Computed values

[HSE06@PBE] CdTeMoO6 (P-421m): calculated electronic band gap = 4.5 eV; vs experiment: band gap = 3.59 eV (tetragonal)
[DFT (PBE)] cubic perovskite strontium ferrate(IV) (Pm-3m, No. 221), ferromagnetic: total magnetic moment per atom = 0.7 μB/atom; vs experiment: SrFeO3 (Pm-3m): saturation moment per atom = 0.7 μB (in a saturating field, 4 K, pulsed-field magnetization along [111])
[DFT (PBEsol)] Co2PdNi2 (R-3m, No. 166), at a pressure of 20 GPa: average volume per atom = 11 Å3/atom
[DFT (PBEsol)] MoVP2I2 (P-6m2, No. 187), at a pressure of 1 GPa (remark: doubtful): total magnetic moment per atom = 0.0 μB/atom
[rev-vdW-DF2] WMoTe4 (P-6m2): isotropic shear modulus μ (Hill approximation) = 32.11 GPa, Hill-averaged Young's modulus = 76.11 GPa, C11 = 129.8 GPa, C12 = 28.43 GPa, C13 = 11.88 GPa
[AM05] CuAlO2 (copper aluminum oxide) (P3m1, No. 156): avg. Fermi velocity vF = 1.129 10⁵ m/s
[optB88-vdW] LiCuHBr (P3m1): average volume per atom = 16 Å3/atom
[DFT (PBE)] ordered CdS0.75Se0.25 (Amm2, No. 38), -1.5% uniaxial deformation along [010]: a-axis length = 4.240 Å, b lattice parameter = 8.357 Å, unit-cell parameter c = 12.13 Å, crystal density = 4.829 g cm⁻³, mean distance to the closest neighbouring atom = 2.577 Å, shortest center-to-vertex distance in the Cd coordination polyhedron = 2.557 Å
[DFT (PBE)] BiInSe3, sheet, -1.6% biaxial strain in its plane: mean distance to the closest neighbouring atom = 2.805 Å, thickness between the outermost atoms = 6.826 Å, shortest center-to-vertex distance in the In coordination polyhedron = 2.685 Å, maximum distance from In to its first-shell neighbors = 2.964 Å
[DFT (PBEsol)] ordered Sn0.5Ge0.5N (Ima2, No. 46), +1% equibiaxial strain in (001): a-axis length = 5.688 Å, b lattice parameter = 7.775 Å, unit-cell parameter c = 5.075 Å, crystal density = 6.491 g cm⁻³, mean distance to the closest neighbouring atom = 1.965 Å, shortest center-to-vertex distance in the Sn coordination polyhedron = 2.255 Å
[DFT (PBE)] SiO2 (silica) (C2, No. 5), biaxially strained by +2% in the (001) plane, cell otherwise fixed (remark: doubtful): strain energy = 5.739 meV per atom
[DFT (PBEsol)] KB3C5 (Amm2, No. 38): ΔHf = 0.2 eV per atom
[DFT (PBEsol)] LaCuOSe (P4/nmm), +1% uniaxial strain along [100]: unit-cell parameter c = 8.596 Å, crystal density = 7.058 g cm⁻³, mean distance to the closest neighbouring atom = 2.416 Å, shortest center-to-vertex distance in the Cu coordination polyhedron = 2.480 Å, maximum distance from Cu to its first-shell neighbors = 2.491 Å, average Poisson strain = -0.313 %; vs experiment: unstrained LaCuOSe (P4/nmm): a = 4.067, c = 8.797 Å (powder, X-ray diffraction)
[DFT (PBEsol)] δ′-Ti2N (I41/amd): average volume per atom = 12 Å3/atom; vs experiment: volume = 12.58 Å³/atom (diffraction)
[GFN1-xTB (tight binding)] ordered Ge0.5Si2.5N4 (I-4, No. 82), -2% uniaxial deformation along [110]: average volume per atom = 11 Å3/atom
[DFT (PBEsol)] PbSi3C2Ge2 (Cm): shortest center-to-vertex distance in the Si coordination polyhedron = 1.839 Å, maximum distance from Si to its first-shell neighbors = 1.949 Å
[BLYP+SOC] SnSSe, sheet: calculated electronic band gap = 0.8 eV
[DFT (PBE)] NiTiO3 (nickel titanate) (R3c, No. 161), +1% equibiaxial strain in (0001): average volume per atom = 10 Å3/atom; vs experiment: unstrained NiTiO3 (R-3): volume = 10.08 Å³/atom (diffraction)
[DFT (PBEsol)] Heusler Cu2CoSn: near-Fermi-level density of states (DOS, window half-width ≈ 0.2 eV) = 0.785 states/eV per atom, avg. Fermi velocity vF = 3.882 10⁵ m/s, DOS spin polarization near EF = -41.43 %, largest local magnetic moment (spin contribution) = 0.802 Bohr magnetons
[PBE+D3(BJ)] MoSSe (P-6m2, No. 187): lowest zone-center optical phonon frequency (negative if imaginary) = 33.50 1/cm
[DFT (PBEsol)] Ni3Cu3Sn2 (Amm2, No. 38), +3.6% equibiaxial strain in (001): average volume per atom = 14 Å3/atom
[DFT (LDA)] Li6NiCl8 (Fm-3m): crystal density = 2.644 g cm⁻³, mean distance to the closest neighbouring atom = 2.415 Å, a-axis length = 9.880 Å, avg. NN distance at the Ni site (6 neighbors) = 2.352 Å; vs experiment: a = 10.235 Å (powder, X-ray diffraction)
[revTPSS] RuRh (R-3m, No. 166) (remark: doubtful: the average over energy may be far from the value at the Fermi level itself, and can even change the other way): near-Fermi-level density of states (DOS, window half-width ≈ 0.2 eV) = 0.999 states/eV per atom
[DFT (PBEsol)] LaCaBi (I4/mmm, No. 139): average volume per atom = 32 Å3/atom
[PET-OMAD-S+D3(BJ) (machine-learned potential)] ZrPtS4 (P2/m), +2% uniaxial strain along [010], other dimensions held: strain energy = 3.762 meV per atom, uniaxial stress (tension positive) = 3.177 GPa
[DFT (PBEsol)] MnS2 (manganese disulfide) (Pnma, No. 62), +1.6% equibiaxial strain in (001): total magnetic moment per atom = 0.0 μB/atom
[DFT (r2SCAN)] Au3Ag3Sn2 (Pmm2, No. 25) (remark: doubtful: it includes the strain energy of another functional's geometry): ΔHf = 0.0 eV per atom
[DFT (PBEsol)] HfZrGeTiO8 (I-4, No. 82): average volume per atom = 10 Å3/atom
[DFT (PBEsol)] TiMn2B6 (R-3m, No. 166): ΔHf = -0.5 eV per atom
[GLLB-SC] ordered In0.5Al0.5Se (Cm, No. 8), [100] axis strained by +2%, remaining dimensions unchanged: hole eff. mass (directional harmonic avg.) = 0.388 m₀
[DFT (PBE)] ScAlO3 perovskite (Pnma): lowest zone-center optical phonon frequency (negative if imaginary) = 141.0 1/cm, average ε∞ = 4.448, directionally averaged long-wavelength refractive index = 2.109
[DFT (PBEsol)] NbV2MoS6 (R3, No. 146), +0.5% equibiaxial strain in (0001): a-axis length = 5.682 Å, unit-cell parameter c = 17.31 Å, crystal density = 4.973 g cm⁻³, mean distance to the closest neighbouring atom = 2.358 Å, shortest center-to-vertex distance in the Nb coordination polyhedron = 2.411 Å, maximum distance from Nb to its first-shell neighbors = 2.470 Å